Task: estimate the PBEsol result for PdNbY (space group I4mm, No. 107).
Answer: unit-cell edge length a 3.228 Å, unit cell dimension c 11.51 Å, mass density 7.977 g/cm³, nearest-neighbor distance averaged over all atoms 2.837 Å and minimum nearest-neighbour distance 2.691 Å

Q: What does LDA give for Zr substituting for Sn in Hf2SnSiO8 (space group I-4m2) (1 in 4)?
A: The unit-cell edge length a is 6.634 Å, the unit cell dimension c is 6.329 Å, the average distance from the dopant site to its 4 nearest neighbors is 1.915 Å and the ΔV_atom/V_atom is 0.196 %.

Q: What does PBE give for ordered CdS0.6Se0.4 (space group R3m, No. 160)?
A: The unit-cell edge length a is 4.269 Å, the unit cell dimension c is 52.35 Å, the mass density is 4.921 g/cm³, the nearest-neighbor distance averaged over all atoms is 2.598 Å and the minimum nearest-neighbour distance is 2.566 Å.

Task: estimate the PBE+D3(BJ) result for a Ge-on-Ga substitution (Ge_{Ga}) (site 4 of 4) in ordered GaTe0.5Se0.5 (space group P3m1, No. 156) (1 in 16).
Answer: unit-cell edge length a 3.948 Å, unit cell dimension c 16.15 Å, average distance from the dopant site to its 4 nearest neighbors 2.665 Å and ΔV_atom/V_atom 0.247 %

Task: estimate the r2SCAN result for ordered Sn0.75Ge0.25O2 (space group Pmmm, No. 47).
Answer: unit-cell edge length a 3.133 Å, b-axis length 6.595 Å and unit cell dimension c 6.663 Å

Q: What does r2SCAN give for NbTaVC3 (space group P3m1, No. 156)?
A: The unit-cell edge length a is 3.106 Å and the unit cell dimension c is 7.530 Å.

Q: What does PBEsol give for ordered In0.5Ga0.5Se (space group Pmn2_1, No. 31)?
A: The unit-cell edge length a is 3.970 Å, the b-axis length is 4.492 Å and the unit cell dimension c is 10.60 Å.

Q: What does PBE give for NiCo2Fe (space group Cmmm, No. 65)?
A: The unit-cell edge length a is 4.995 Å, the b-axis length is 7.136 Å and the unit cell dimension c is 2.488 Å.

Task: estimate the r2SCAN result for a Tl-on-Mg substitution (Tl_{Mg}) in ZnMgK2F6 (space group Fm-3m, No. 225) (14.3% Tl).
Answer: unit-cell edge length a 8.128 Å, average distance from the dopant site to its 6 nearest neighbors 2.274 Å and ΔV_atom/V_atom 3.834 %

Q: What does LDA give for rutile tin dioxide (under +3% of biaxial strain in the (001) plane)?
A: The unit-cell edge length a is 4.872 Å and the unit cell dimension c is 3.137 Å.
In the lab, unstrained SnO2 (P42/mnm) shows a = 4.72, c = 3.18 Å (powder, room-temperature XRD).

Q: What does PBEsol give for Cl substituting for C in Zr2InC MAX phase (space group P63/mmc) (1 in 8)?
A: The unit-cell edge length a is 3.354 Å, the unit cell dimension c is 14.90 Å, the average distance from the dopant site to its 6 nearest neighbors is 2.446 Å and the ΔV_atom/V_atom is 1.200 %.

Task: estimate the PBE result for a sheet of AlCl3.
Answer: unit-cell edge length a 6.030 Å and thickness t measured between outermost atomic centres 2.678 Å

Q: What does PBE give for RuNiAl3 (space group I4mm)?
A: The unit-cell edge length a is 3.090 Å, the unit cell dimension c is 14.05 Å, the mass density is 5.957 g/cm³, the nearest-neighbor distance averaged over all atoms is 2.536 Å and the minimum nearest-neighbour distance is 2.495 Å.

Task: estimate the PBEsol result for Al2GaIn3Sb6 (space group Cm, No. 8).
Answer: unit-cell edge length a 14.86 Å, b-axis length 4.484 Å, unit cell dimension c 12.65 Å and cell angle beta (conventional cell) 115.2 °

Task: estimate the PBEsol result for As substituting for Si (site 2 of 3) in Ir4GeSi3 (space group Pmc21) (8.33% As).
Answer: unit-cell edge length a 3.378 Å, b-axis length 12.45 Å, unit cell dimension c 5.529 Å, average distance from the dopant site to its 8 nearest neighbors 2.600 Å and ΔV_atom/V_atom 0.892 %

Q: What does PBE give for CuAgBr2 (space group R3m, No. 160)?
A: The unit-cell edge length a is 4.189 Å, the unit cell dimension c is 21.47 Å, the mass density is 5.057 g/cm³, the nearest-neighbor distance averaged over all atoms is 2.540 Å and the minimum nearest-neighbour distance is 2.473 Å.